Au2 Sc1 (space group #139), (100)-oriented surface, 7.0 Å thick; PBEsol; work function φ 3.90 eV
Ag1 Pr1 Sc1 Zn1 (space group #99); SevenNet-0 (machine-learned potential); compression modulus 58 GPa
As1 Br1 Ca2 (space group #156); MS2; mean atomic volume 31.9 Å3/atom
Zr2GeSiS2 (space group P-4m2), neutral Zr vacancy, 24-atom cell; WC (remark: doubtful); total spin moment ms of the cell 0.351 μB; maximum spin magnetic moment on a single atom 0.029 μB
Al1 In1 P1 Sb1 (space group #156), (11-20)-oriented surface, 8.5 Å thick; PBE; γ_surf 0.22 J/m2
Ba1 Bi1 Pd2 Sb1 (space group #25); r2SCAN; mean density of states in a window of roughly ±0.4 eV centred on EF 0.498 states/eV per atom
Ga2BP3 (space group Pm), Ge substituting for Ga (site 4 of 4), 1 in 8; PBE; unit cell dimension a 6.381 Å; cell parameter along the b axis 3.687 Å; lattice parameter c 8.898 Å; avg. dopant–NN distance (4 neighbors) 2.331 Å; atomic volume change ΔΩ/Ω0 -0.223 %
Co1 Mn1 Ni2 (space group #47), (110)-oriented surface, 5.9 Å thick; LDA (remark: not the ground state); work function φ 5.32 eV
PtPd2NiSi4 (space group P4mm), Sb substituting for Si (next to 4 Ni, 1 Pd, 1 Pt and 4 Si), under -2.4% of biaxial strain in the (001) plane, 6.25% Sb; PBEsol; unit cell dimension a 3.232 Å; lattice parameter c 10.20 Å; avg. dopant–NN distance (10 neighbors) 2.676 Å; atomic volume change ΔΩ/Ω0 1.856 %
Sb3GaSe4Te2, Br substituting for Se (site 1 of 4) in a sheet, 1 in 8; TPSS (remark: doubtful); total spin moment ms of the cell 0.088 μB; maximum spin magnetic moment on a single atom 0.012 μB
Hf1 N3 Ti1 Zr1 (space group #5), carbon-on-nitrogen substitution (C_N) (site 2 of 3), 1 out of 15; PBE; mean density of states in a window of roughly ±0.4 eV centred on EF 0.387 states/eV per atom
Be1 Mg1 O2 (space group #156), (11-20)-oriented surface, 4.5 Å thick; PBEsol; electron affinity (EA) 2.25 eV
Ge1 N4 Si2 (space group #9), neutral nitrogen vacancy (V_N) (site 1 of 4), 28-site supercell; LDA; total spin moment ms of the cell 1 μB; maximum spin magnetic moment on a single atom 0.404 μB
Mo2 S3 Se1 (space group #12), two-dimensional (2D) nanosheet, 1-layer-thick film; PBE+D3(BJ) (remark: doubtful); E_vac − E_VBM 5.92 eV
S3 Se1 W2 (space group #31), two-dimensional (2D) nanosheet, 2L; HSE03; computed band gap 1.64 eV
Ge2 Si3 Sn1 (space group #156); r2SCAN (remark: doubtful: the gap is so narrow that the bands may be inverted); average electron effective mass 0.07 mₑ
Al1 Hf1, (11-20)-oriented film, ca. 8 Å thick; r2SCAN; work function φ 3.18 eV
monoclinic zirconium(IV) oxide, (010)-oriented surface, 5.2 Å thick; HSE06@PBE; computed band gap 3.69 eV [experiment: bulk ZrO2 (P21/c): band gap 5.3 eV]
GaS (gallium monosulfide) (space group #166), two-dimensional (2D) nanosheet, 3L; PBE+D3(BJ); average electron effective mass 0.20 mₑ
B2 Ta1 W1 (space group #166), neutral carbon interstitial defect (Cᵢ), 28-site supercell; PBE; mean density of states in a window of roughly ±0.4 eV centred on EF 0.302 states/eV per atom
Y2CSe (space group R-3m), (11-20) surface, 7.4 Å film; PBEsol; electron affinity (EA) 2.63 eV
Mg1 S6 Se2 Zn7 (space group #156), antimony-on-sulfur substitution (Sb_S) (site 6 of 6), Sb doping level: 5.56%; r2SCAN; unit cell dimension a 3.896 Å; lattice parameter c 25.61 Å; avg. dopant–NN distance (4 neighbors) 2.568 Å; atomic volume change ΔΩ/Ω0 1.692 %
N1 Nb1 O1 (space group #109), (110)-oriented surface, 9.7 Å thick; PBE; γ_surf 1.29 J/m2
TaWGe4 (space group Cmmm), (100) surface, 9.4 Å film; PBEsol; average distance from each atom to its closest neighbor 2.624 Å; separation of the film's two opposite outermost atomic planes 7.373 Å; minimum nearest-neighbour distance 2.544 Å